r2SCAN+D3(BJ) run on Mo2SSeTe2 (Cm) finished: atomic volume = 22 Å^3/atom
r2SCAN+rVV10 run on LaNiGeN (P4/nmm) finished: atomic volume = 16 Å^3/atom
optB86b-vdW run on Sb2TeSeBr2 (Pm) finished: atomic volume = 31 Å^3/atom
PET-MAD-S 1.6 (machine-learned potential) run on MoIr6Ga (P4/mmm) finished: atomic volume = 14 Å^3/atom
LDA run on NiC2N2Se2 (C2/m) finished: atomic volume = 16 Å^3/atom
EAM (force field) run on L10 FeNi (P4/mmm) finished: atomic volume = 10 Å^3/atom [lab value: volume = 11.49 Å³/atom (diffraction)]
SevenNet-l3i5 (machine-learned potential) run on RuPt5 (P4/mmm) finished: atomic volume = 15 Å^3/atom
r2SCAN+rVV10 run on Sc2Ag2C (R-3m) finished: atomic volume = 17 Å^3/atom
PBEsol run on Rb2ScAgF6 (R-3) finished: atomic volume = 17 Å^3/atom
PBEsol run on MgCu2SiSSe3 (Cm) finished: atomic volume = 21 Å^3/atom
PBEsol run on Au3Cu7 (C2/m) finished: atomic volume = 13 Å^3/atom
PET-MAD-S 1.6 (machine-learned potential) run on AgBiF4 (P4/mmm) finished: atomic volume = 15 Å^3/atom
EAM (force field) run on Ni3Cu2Al5 (Cmmm) (remark: doubtful: it relaxed to a cell whose proportions differ from the given one's by over 8%) finished: atomic volume = 14 Å^3/atom
PBEsol run on In5GeSeS3 (Cm) finished: atomic volume = 22 Å^3/atom
PET-OMat-S (machine-learned potential) run on SnGe2 (Cmcm) finished: atomic volume = 28 Å^3/atom
PBEsol run on Ru2Ir2Co3 (Cm) finished: atomic volume = 13 Å^3/atom
PBEsol run on Mg2La3Cd (Amm2) finished: atomic volume = 28 Å^3/atom
MACE-MPA-0 (machine-learned potential) run on AgCuIn2Se2Te2 (C2) finished: atomic volume = 30 Å^3/atom
PET-OMAD-S (machine-learned potential) run on Pt3In (P63/mmc) finished: atomic volume = 16 Å^3/atom [lab value: Pt3In (Pm-3m): volume = 15.86 Å³/atom (diffraction)]
r2SCAN+D3(BJ) run on InCl3 (C2/m) finished: atomic volume = 26 Å^3/atom
r²SCAN run on Ca4YSe5 (I4/m) finished: atomic volume = 25 Å^3/atom
PET-MAD-S 1.6 (machine-learned potential) run on Ti3Nb3C2As2 (Cm) finished: atomic volume = 14 Å^3/atom
PBEsol run on La6Mn2InGaS14 (P3) (remark: not the ground state) finished: atomic volume = 22 Å^3/atom
HSE06 run on Bi2Te2Se (P21/m) finished: atomic volume = 34 Å^3/atom